Mn$_{2}$AgAl$_{3}$ (space group #123) (uniaxially strained by -3% along [001]) was studied in PET-OMat-S (machine-learned potential), where its volume equals 14.1 Å³ per atom.
low cristobalite (SiO$_{2}$) was studied in Tersoff (force field), where its volume equals 15.3 Å³ per atom. Experimentally, SiO2 (P41212) has a volume of 14.27 Å³/atom (296 K, diffraction).